Computed values

rhombohedral HgCd$_3$Se$_2$Te$_2$ (R3m) was studied in hybrid DFT (HSE06), where its volume equals 32 Å³ per atom.
B2 MnNi was studied in DFT (PBEsol) (remark: doubtful: the cell's symmetry or starting geometry may have kept it from a lower structure), where its volume equals 11 Å³ per atom. Measurements on it find a volume of 13.23 Å³/atom (diffraction).